Computed values

| formula | symmetry | system | functional | remark | result | observed |
|---|---|---|---|---|---|---|
| ScNbS₃ | R3̄, No. 148 | - | WC | doubtful | density of states within about 0.2 eV of the Fermi level 0.532 states/eV per atom | - |
| Ge₇SiC₈ | P3m1, No. 156 | biaxial ε∥ = +0.8%, (0001) plane | rev-vdW-DF2 | - | volume 13 Å³ per atom | - |
| Ti₃MoAl₈ | Amm2, No. 38 | +1.5% [100] uniaxial strain, lateral dimensions fixed | DFT-PBEsol | - | density of states within about 0.4 eV of the Fermi level 0.574 states/eV per atom; energy relative to the unstrained cell 1.904 meV/atom; uniaxial stress, positive in tension 3.010 GPa | - |
| Ni₆Al₇In₂ | R3, No. 146 | +1.2% axial strain in the [11̄00] direction | DFT-PBE | - | density of states within about 0.4 eV of the Fermi level 0.303 states/eV per atom; energy relative to the unstrained cell 1.185 meV/atom; uniaxial stress, positive in tension 2.117 GPa | - |
| GaBN₂ | Aem2, No. 39 | - | r²SCAN+rVV10 | - | lattice constant a 5.811 Å; lattice constant b 6.117 Å; lattice constant c 4.792 Å; density 4.232 g/cm³; mean distance to the nearest neighbour 1.552 Å | - |
| Pd2Ni6Ge7Si | Pm | - | DFT-r2SCAN | - | energy of formation -0.3 eV per atom | - |
| BaTiO3 | Amm2 | +2% biaxial strain in the (010) plane | DFT (LDA) | - | computed smallest direct gap 2.511 eV | unstrained BaTiO3 (tetragonal, P4mm): smallest direct gap = 3.13 eV (single crystal, 298 K, from k^2 extrapolation, optical absorption edge) |
| Au₂ZnSnO₄ | P3̄m1, No. 164 | - | DFT-PBEsol | - | volume 14 Å³ per atom | - |
| GaAlNAs | P3m1, No. 156 | constrained to the GaAlNP lattice | DFT-PBEsol | - | mean distance to the nearest neighbour 2.047 Å; mean distance from the As site to its 4 nearest neighbours 2.314 Å | - |
| CdZnTe₂ | P4̄m2, No. 115 | - | CHGNet 0.3.0 (machine-learned potential) | - | volume 33 Å³ per atom | - |
| Hg₇S₄Se₃ | R3m, No. 160 | - | PET-OMAD-S+D3(BJ) (machine-learned potential) | - | energy of formation -0.2 eV per atom | - |
| Mg₂AsBr | R3m, No. 160 | - | DFT-PBE | - | lowest optical phonon at the zone centre (negative if imaginary) 47.65 cm⁻¹ | - |
| ZnPbO₂ | - | two-dimensional (2D) nanosheet | DFT-PBE | without LO-TO splitting | top optical phonon 485 cm⁻¹ | - |
| LuScO₃ (lutetium scandate) | C2/m, No. 12 | - | MACE-MPA-0 (machine-learned potential) | - | bulk modulus 141 GPa | - |
| Zr₃Ge₃N₈ | R3̄m, No. 166 | - | DFT-PBE | - | lattice constant a 6.137 Å; lattice constant c 15.56 Å; density 5.925 g/cm³; mean distance to the nearest neighbour 2.054 Å | - |
| Zr₃Si₃N₈ | Imm2, No. 44 | - | DFT-HSE06 | - | computed smallest direct gap 2.304 eV | - |
| Re₄Se₃Te₅ | Pm, No. 6 | - | DFT-PBE | doubtful: it includes the strain energy of another functional's geometry | energy of formation 0.0 eV per atom | - |
| CsYCrO4 | Pbcm | - | PBE+U | - | volume 16 Å³ per atom | - |
| HfV₄Si₃ | I4/mcm, No. 140 | - | PET-OMAD-S (machine-learned potential) | - | elastic constant C44 72.04 GPa; Poisson's ratio (Hill average) 0.261; longitudinal speed of sound in a polycrystal 6.547 km/s; transverse speed of sound in a polycrystal 3.725 km/s; elastic Debye temperature 514.0 K | - |
| NbSiC2 | P3m1 | - | MACE-MPA-0 (machine-learned potential) | without LO-TO splitting | top optical phonon 700 cm⁻¹ | - |
| KPtS₆I | P3̄1m, No. 162 | - | DFT-PBEsol | doubtful | energy relative to the P312 order 33.18 meV/atom | - |
| BaAuBi | P6₃/mmc, No. 194 | - | MACE-MPA-0 (machine-learned potential) | - | volume 33 Å³ per atom | volume = 31.84 Å³/atom (diffraction) |
| S | P3221 | - | GW (G0W0@PBE) | - | computed band gap 3.3 eV | S (Fddd): band gap = 2.5 eV |
| Sr₂TiNbO₆ | P4/mmm, No. 123 | biaxial ε∥ = +1.6%, (100) plane | DFT-r2SCAN | - | volume 13 Å³ per atom | - |
| corundum-type gallium(III) oxide | - | - | DFT-PBE | - | computed band gap 2.2 eV | band gap = 5.1 eV (α, corundum) |
| CaIn2Si2 | P4mm | +1.5% uniaxial strain along [001], other dimensions held | PBE+D4 | - | density of states within about 0.2 eV of the Fermi level 0.168 states/eV per atom; energy relative to the unstrained cell 1.099 meV/atom; uniaxial stress, positive in tension 0.909 GPa | - |
| InCu₃O₂ | R3̄m, No. 166 | biaxial ε∥ = +2.4%, (0001) plane | DFT-PBEsol | - | volume 16 Å³ per atom | - |
| IrCo₂Pt | C2/m, No. 12 | - | DFT-PBEsol | - | density of states within about 0.2 eV of the Fermi level 1.284 states/eV per atom; mean Fermi velocity 3.124 10⁵ m/s; spin polarisation near the Fermi level -25.98 %; largest spin moment on one atom 1.727 μB | - |
| RbMnInF₆ | Imma, No. 74 | - | PBE+U | - | energy of formation -3.0 eV per atom | - |
| Pd₈GeSi₇ | Cm, No. 8 | - | DFT-PBEsol | - | volume 15 Å³ per atom | - |
| Ag₆TeSe₅ | P3m1, No. 156 | biaxial ε∥ = -1.5%, (0001) plane | DFT-PBE | - | density of states within about 0.4 eV of the Fermi level 0.349 states/eV per atom; energy relative to the unstrained cell 2.952 meV/atom; mean in-plane stress, positive in tension -1.078 GPa | - |
| SrH₄O₃ | Pmc2₁, No. 26 | biaxial ε∥ = -0.8%, (100) plane | PBE+D3(BJ) | - | longest distance from H to its first shell of neighbours 1.017 Å; strain normal to the (100) plane 0.484 % | - |